First-principles data

Compound; Symmetry; Functional; Result; lab value
TiGaSb; Fdd2; MACE-MPA-0 (machine-learned potential); "Voigt–Reuss–Hill shear modulus 44.20 GPa; VRH Young's modulus 113.6 GPa"; -
Ni2AlAs; Pmc21, no. 26; MACE-MPA-0 (machine-learned potential); "Voigt–Reuss–Hill shear modulus 44.37 GPa; VRH Young's modulus 118.5 GPa"; -
CdZnSiO4; I212121, no. 24; MACE-MPA-0+D3(BJ) (machine-learned potential); "Voigt–Reuss–Hill shear modulus 25.60 GPa; VRH Young's modulus 70.95 GPa; Hill-averaged Poisson ratio 0.386; longitudinal wave speed cL in a polycrystal 5.239 km s⁻¹; polycrystalline transverse sound velocity 2.259 km s⁻¹; θD from the mean sound velocity 325.2 K"; -
Mg2HgZn2Te5; R3m, no. 160; PET-OMat-S (machine-learned potential); "Voigt–Reuss–Hill shear modulus 15.03 GPa; VRH Young's modulus 39.65 GPa; elastic stiffness constant C11 59.19 GPa; elastic stiffness constant C12 25.84 GPa; elastic stiffness constant C13 22.61 GPa; elastic stiffness constant C33 68.09 GPa"; -
Ba2Mg3Zr2Co2; P2/m, no. 10; PET-OMat-S (machine-learned potential); "Voigt–Reuss–Hill shear modulus 19.95 GPa; VRH Young's modulus 50.75 GPa; Hill-averaged Poisson ratio 0.272; longitudinal wave speed cL in a polycrystal 3.681 km s⁻¹; polycrystalline transverse sound velocity 2.061 km s⁻¹; θD from the mean sound velocity 232.2 K"; -
Hg3Zn3STe5; P3m1; LDA; "Voigt–Reuss–Hill shear modulus 18.84 GPa; VRH Young's modulus 50.42 GPa; elastic stiffness constant C11 76.55 GPa; elastic stiffness constant C12 41.33 GPa; elastic stiffness constant C13 33.62 GPa"; -
TaSiC2; R3m, no. 160; MACE-MPA-0 (machine-learned potential); "Voigt–Reuss–Hill shear modulus 54.62 GPa; VRH Young's modulus 147.7 GPa; elastic stiffness constant C11 265.7 GPa; elastic stiffness constant C12 130.7 GPa; elastic stiffness constant C13 120.9 GPa; elastic stiffness constant C33 225.3 GPa"; -
NaCl-type BaS; -; PBEsol+D3; "Voigt–Reuss–Hill shear modulus 26.38 GPa; VRH Young's modulus 66.76 GPa; elastic stiffness constant C11 112.0 GPa; elastic stiffness constant C12 15.09 GPa; elastic stiffness constant C44 17.13 GPa; Hill-averaged Poisson ratio 0.265"; -
Pt6GeGaSi; P-6; PET-MAD-S 1.6 (machine-learned potential); "Voigt–Reuss–Hill shear modulus 31.90 GPa; VRH Young's modulus 90.47 GPa; elastic stiffness constant C11 234.9 GPa; elastic stiffness constant C12 198.2 GPa; elastic stiffness constant C13 156.0 GPa; elastic stiffness constant C33 197.4 GPa"; -
Zr2TiSiO8; I-4m2, no. 119; MACE-MPA-0 (machine-learned potential); "Voigt–Reuss–Hill shear modulus 71.30 GPa; VRH Young's modulus 190.6 GPa; elastic stiffness constant C11 332.6 GPa; elastic stiffness constant C12 71.85 GPa; elastic stiffness constant C13 137.6 GPa; elastic stiffness constant C33 424.1 GPa"; -
YbMg2SbBi; P3m1, no. 156; SevenNet-0 (machine-learned potential); "Voigt–Reuss–Hill shear modulus 13.61 GPa; VRH Young's modulus 35.70 GPa; elastic stiffness constant C11 50.99 GPa; elastic stiffness constant C12 25.63 GPa; elastic stiffness constant C13 22.39 GPa; elastic stiffness constant C33 43.67 GPa"; -
TaNb3N4; Pmm2, no. 25; PET-OMat-S (machine-learned potential); "Voigt–Reuss–Hill shear modulus 216.9 GPa; VRH Young's modulus 532.2 GPa; Hill-averaged Poisson ratio 0.227; longitudinal wave speed cL in a polycrystal 7.967 km s⁻¹; polycrystalline transverse sound velocity 4.737 km s⁻¹; θD from the mean sound velocity 700.6 K"; -
CsRbLa2Si8; C2; PET-OMat-S (machine-learned potential); "Voigt–Reuss–Hill shear modulus 22.57 GPa; VRH Young's modulus 59.28 GPa; maximum phonon frequency at Γ (simulation cell) 387.4 cm^-1; alloy formation enthalpy from the C2221 parent compounds CsLaSi4 and RbLaSi4 2.219 meV per atom; Hill-averaged Poisson ratio 0.314; longitudinal wave speed cL in a polycrystal 4.501 km s⁻¹"; -
Sn3PbSe2S2; P4/mmm, no. 123; PBEsol; "Voigt–Reuss–Hill shear modulus 30.99 GPa; VRH Young's modulus 79.20 GPa; Hill-averaged Poisson ratio 0.278; longitudinal wave speed cL in a polycrystal 3.971 km s⁻¹; polycrystalline transverse sound velocity 2.203 km s⁻¹; θD from the mean sound velocity 248.1 K"; -
Si7Ge; P-43m, no. 215; Tersoff (force field); "Voigt–Reuss–Hill shear modulus 53.00 GPa; VRH Young's modulus 134.0 GPa; mixing enthalpy (reference states: Si and Ge, both in space group Fd-3m) 3.062 meV per atom; Hill-averaged Poisson ratio 0.264; empirical-model Hv 8.002 GPa; longitudinal wave speed cL in a polycrystal 7.760 km s⁻¹"; -
diamond-cubic Ge; -; GFN1-xTB (tight binding); "Voigt–Reuss–Hill shear modulus 32.27 GPa; VRH Young's modulus 83.93 GPa; elastic stiffness constant C11 104.1 GPa; elastic stiffness constant C12 53.10 GPa; elastic stiffness constant C44 37.79 GPa; Hill-averaged Poisson ratio 0.300"; shear modulus 54.6 GPa, Young's modulus 138 GPa, C11 128.35 GPa (single crystal, 298 K), C12 48.3 GPa (single crystal, 300 K), C44 68 GPa (single crystal, 298 K, adiabatic), Poisson's ratio 0.27 (298 K)